Computed values

Task: estimate the MACE-MPA-0+D3(BJ) (machine-learned potential) result for Na3InF6 in Fm-3m (under 20 GPa pressure).
Answer: volume 12.0 Å^3/atom

Task: estimate the DFT (PBE) result for Hf3GeO8 in C2/m.
Answer: volume 11.9 Å^3/atom

Q: What does DFT-LDA give for Ni2Al in P-3m1?
A: The volume is 10.8 Å^3/atom.

Task: estimate the SevenNet-0+D3(BJ) (machine-learned potential) result for ordered InTe0.125S0.375Se0.5 in P3m1 (uniaxial strain ε = +2% along [1-100]).
Answer: volume 29.1 Å^3/atom

Q: What does r2SCAN meta-GGA give for LiCaGaAs2 in P3m1?
A: The volume is 21.3 Å^3/atom.

Q: What does DFT-LDA give for ordered CdS0.5Se0.5 in P3m1?
A: The volume is 25.2 Å^3/atom.

Task: estimate the DFT (PBEsol) result for MoN in P63/mmc (under biaxial strain of -1% in the (0001) plane).
Answer: volume 9.7 Å^3/atom
In experiments on unstrained MoN (P63mc), the volume is 10.01 Å³/atom (diffraction).

Task: estimate the r²SCAN+rVV10 result for TaS2 in R-3m.
Answer: volume 19.9 Å^3/atom
In the lab, TaS2 (Fmm2) shows a volume of 35.06 Å³/atom (diffraction).

Task: estimate the DFT-LDA result for AgCu2Al in P-6m2.
Answer: volume 13.3 Å^3/atom

Q: What does DFT (PBEsol) give for Sr3ZrTi2O9 in P4/mmm (+1% biaxial strain in the (110) plane)?
A: The volume is 12.8 Å^3/atom.

Task: estimate the r2SCAN meta-GGA result for PtPd in Pm-3m.
Answer: volume 15.2 Å^3/atom

Q: What does PBE+rVV10L give for ordered W0.5Mo0.5N in P-3m1?
A: The volume is 10.1 Å^3/atom.

Q: What does rigid-ion Morse (force field) give for ordered Mg0.5Zn0.5O in C2/m?
A: The volume is 12.4 Å^3/atom.

Task: estimate the DFT (PBEsol) result for Ba2CaB2O6 in C2/m (-3% biaxial strain in the (001) plane).
Answer: volume 13.3 Å^3/atom
When unstrained Ba2CaB2O6 (C2/m) is measured, the volume is 13.76 Å³/atom (diffraction).

Task: estimate the revPBE result for Nb2Si3C5 in R3m.
Answer: volume 12.3 Å^3/atom

Q: What does DFT (PBE) give for ZnWO4 in P2/c?
A: The volume is 11.4 Å^3/atom.
In experiments on ZnWO4 (P2/c), the volume is 11.03 Å³/atom (diffraction).

Task: estimate the GFN1-xTB (tight binding) result for ordered Sn0.25Si0.75 in R3m (uniaxial strain ε = -3% along [0001]).
Answer: volume 23.8 Å^3/atom

Q: What does r2SCAN meta-GGA give for In7As3Sb4 in Cm?
A: The volume is 32.2 Å^3/atom.

Task: estimate the DFT (PBEsol) result for Lu4TiO4Se4 in C2/m.
Answer: volume 17.8 Å^3/atom

Q: What does rigid-ion Morse (force field) give for SnO2 in R32?
A: The volume is 29.0 Å^3/atom.
In experiments on SnO2 (P42/mnm), the volume is 11.91 Å³/atom (diffraction).

Q: What does MACE-MPA-0 (machine-learned potential) give for ordered Ta3Ge0.5Si0.5 in Pm-3 (under biaxial strain of +1% in the (001) plane)?
A: The volume is 16.6 Å^3/atom.

Task: estimate the PBE+D3(BJ) result for In3AsSb2 in Imm2.
Answer: volume 32.4 Å^3/atom

Q: What does DFT (PBE) give for PNbS5 in Pm?
A: The volume is 28.8 Å^3/atom.

Task: estimate the PET-OMAD-S (machine-learned potential) result for HfSiC2 in Cm.
Answer: volume 12.7 Å^3/atom

Task: estimate the DFT (PBEsol) result for LaCoAsO in P4/nmm (under 4 GPa pressure).
Answer: volume 16.1 Å^3/atom

Task: estimate the r²SCAN+rVV10 result for TaRuP2 in Pmm2.
Answer: volume 14.5 Å^3/atom

Q: What does rev-vdW-DF2 give for Pb3SnI8 in P3m1?
A: The volume is 42.0 Å^3/atom.

Task: estimate the DFT-LDA result for TaGeSi in I4mm.
Answer: volume 14.8 Å^3/atom

Q: What does DFT (PBEsol) give for PbSi6C7 in R3m (-1.5% biaxial strain in the (0001) plane)?
A: The volume is 11.0 Å^3/atom.

Q: What does DFT (PBE) give for Ni7Au in P4/mmm (under biaxial strain of -1.5% in the (001) plane)?
A: The volume is 11.7 Å^3/atom.

Q: What does PET-OMat-S (machine-learned potential) give for Al2NP in P3m1?
A: The volume is 15.3 Å^3/atom.

Task: estimate the DFT-LDA result for Mo3Ru3Al5 in Cm (under biaxial strain of +2.4% in the (001) plane).
Answer: volume 14.5 Å^3/atom